Simulation summary

compound  symmetry  case  functional  remark  net moment [μB/atom]  lab value
Fe3TlSe3  P63/m  ferromagnetic order  LDA  -  0.91  -
FeRhPtAl  Pmmm  +3% uniaxial strain parallel to [010]  GGA-PBEsol  -  0.95  -
Fe3PtNi4  P4/mmm  +1% uniaxial strain parallel to [001]  WC  -  1.40  -
Fe5Co4Pt  P4/mmm  -  GGA-PBE  -  2.12  -
spinel mercury chromium sulfide  -  -  WC  doubtful: the k-mesh, or the interpolation on it, may be too coarse  0.85  saturation moment per atom = 0.8571 μB (2 K, SQUID magnetometry)
Na2KCrF6  Fm-3m  -  GGA-PBEsol  -  0.30  -
CoNi2Cu  R3m  -  GGA-PBEsol  -  0.65  -
Pd2Co7Sn3  P3m1  -  rSCAN  -  0.87  -
Cu2SnGeO6  R3  -  HSE  -  0.20  -
tetrataenite (NiFe)  -  +2% uniaxial strain parallel to [001]  revPBE  -  1.67  unstrained Fe0.5Ni0.5 (alloy, Fm-3m): saturation moment per atom = 1.56 μB (single crystal, 300 K, disordered, volume magnetization)
MnFe2Ge2  Pbcm  -  GGA-PBE  -  1.14  -
W5Co  Cmmm  -  GGA-PBEsol  -  0.27  -
MnCdCl4  -  atomically thin sheet, same cell size and shape as MgCdCl4  GGA-PBE  -  0.83  -
L21 Co2FeAl  -  +1.5% strain along the [001] axis, no transverse cell relaxation  PBE+rVV10L  -  1.25  unstrained Co2FeAl (Fm-3m): saturation moment per atom = 1.317 μB
W3VSe6Te2  P3m1  -  PBE+D3(BJ)  -  0.07  -
RuNbO4  Cmmm  -  GGA-PBEsol  -  0.07  -
Heusler MnRh2Sn  Fm-3m  -  GGA-PBE  -  1.18  saturation moment per atom = 0.775 μB (Heusler, 5 K)
monoclinic triiron tetraselenide  C2/m  ferromagnetic order  GGA-PBEsol  -  0.64  Fe3Se4 (ordered NiAs type, C2/m): saturation moment per atom = 0.0986 μB
trivanadium tetrasulfide (V3S4)  C2/m  -  PBE+rVV10L  -  0.27  -
orthorhombic PVO4  Cmcm  under biaxial strain of -0.75% in the (001) plane  r²SCAN  -  0.33  -
Mg6CuMnO8  P4/mmm  -  r²SCAN  -  0.25  -
PdPtNi2  Pmm2  on the lattice of FePtNi2  GGA-PBEsol  -  0.51  -
CaTlFeF6  P-31c  -  r²SCAN  -  0.56  -
MoNiSi  F-43m  -  GGA-PBEsol  -  0.41  -
SrTa4V2O16  Amm2  -  PBE+U  -  0.00  -
NiZnNBr  R3m  -  PBE+D3(BJ)  not the ground state  0.46  -
VTiNbO6  Cm  under biaxial strain of +1.5% in the (001) plane  r²SCAN  -  0.22  -
bcc Fe  Im-3m  at 2 GPa  r²SCAN  -  2.60  Fe (Im-3m) at ambient pressure: saturation moment per atom = 2.22 μB (magnetization)
LiFe2BiO4  P4/nmm  -  r²SCAN  -  0.00  -
BiFe2AlO6  R3  -  mBJ  -  0.00  -
CdNiTiTe4  -  atomically thin sheet, +1% in-plane biaxial strain  WC  -  0.00  -
alpha-manganese sulfide  -  -  WC  not the ground state  2.21  -